Calculated properties

According to r2SCAN meta-GGA, Ga₃SbSe₂Br₂ (space group Imm2, no. 44) has a calculated energy band gap of 1.28 eV.
At the time-dependent LDA level, cotunnite-type strontium chloride shows a main EELS peak energy (TDDFT) of 27.2 eV.
At the r²SCAN, from the optical spectrum level, AgHg2Pt3Se6 (space group P-3m1) shows a free-carrier plasma energy of 3.30 eV.
At the r²SCAN+rVV10 level, KCa2YO4 (space group Cmmm) shows an energy relative to the most stable decomposition products of 46 meV per atom.
At the r2SCAN meta-GGA level, potassium silicide (space group P4̄3n, no. 218) shows an atomic volume of 31.4 Å^3/atom. In the lab, KSi (P-43n) shows a volume of 31.40 Å³/atom (293 K, diffraction).
According to rev-vdW-DF2, bismuth selenide (space group Imm2, no. 44) has a net magnetization of 0.00 Bohr magnetons per atom.
According to r2SCAN meta-GGA, ZnThN₂ (space group R3̄m, no. 166) has a crystal density of 7.41 g cm⁻³, an energy relative to the most stable decomposition products of -38 meV per atom and an E_coh of 5.37 eV atom⁻¹.
At the r²SCAN+rVV10 level, BaHfAlP3 (space group Cmcm) shows an E_f of -1.16 eV atom⁻¹.
At the r²SCAN+rVV10 level, CsBaI3 (space group P4/nmm) shows a net magnetization of 0.00 Bohr magnetons per atom.
At the DFT (PBE) level, Sn3RuMoO4 (space group R3m) shows an E_f of -1.13 eV atom⁻¹.
At the r²SCAN+rVV10 level, CdAlSbS (space group R3m, no. 160) shows a calculated energy band gap of 0.64 eV.
According to r²SCAN+rVV10, K₂CuBi (space group Cmcm, no. 63) has an atomic volume of 33.1 Å^3/atom.